Simulation summary

orthorhombic HfWCo2Si2 (Pmc21), (010)-oriented surface, film thickness 14.1 Å | PBE | work function: 3.84 eV
monoclinic Ti5C2N3 (C2/m), (100)-oriented surface, film thickness 4.4 Å | PBE | work function: 4.43 eV
trigonal CoSO (P3m1), atomically thin sheet, 2-layer slab | PBE+D3(BJ) (remark: doubtful) | work function: 5.51 eV
cubic Mo (Im-3m), (110)-oriented surface, film thickness 11.1 Å | WC | work function: 4.59 eV; vs expt.: work function 4.95 eV ((110) face)
orthorhombic Co3Cu2 (Immm), (001)-oriented surface, film thickness 12.6 Å | r2SCAN | work function: 4.50 eV
monoclinic NiCu3 (C2/m), (010)-oriented surface, film thickness 7.5 Å | LDA | work function: 4.79 eV
LiCrRu2 (Fm-3m), (110) surface, 10.3 Å film | LDA (remark: doubtful) | work function: 4.08 eV
TaB, (001) film, about 8 Å thick, with Nb for the outermost Ta | PBEsol | work function: 3.51 eV
SnGeBiSb3Se8, atomically thin sheet | LDA (remark: doubtful) | work function: 5.54 eV
monoclinic NiPt (C2/m), (100)-oriented surface, film thickness 13.1 Å | PBE | work function: 5.40 eV
monoclinic PbGeSi6C6Sn2 (Pm), atomically thin sheet, 2-layer slab | LDA (remark: doubtful) | work function: 4.04 eV
orthorhombic MgPb (Pmma), (001)-oriented surface, film thickness 16.0 Å | PBEsol | work function: 3.90 eV
monoclinic BaSb2 (C2/m), (010)-oriented surface, film thickness 12.9 Å | PBEsol | work function: 3.48 eV
orthorhombic Mn2FeO6 (Cmce), atomically thin sheet, 2-layer slab | PBE+D3(BJ) (remark: not the ground state) | work function: 7.25 eV
TiTaC2 (R-3m), (11-20) surface, 4.6 Å film | PBE | work function: 3.61 eV
Ca3Sr (Pm-3m), (111) surface, 12.9 Å film | r2SCAN | work function: 2.96 eV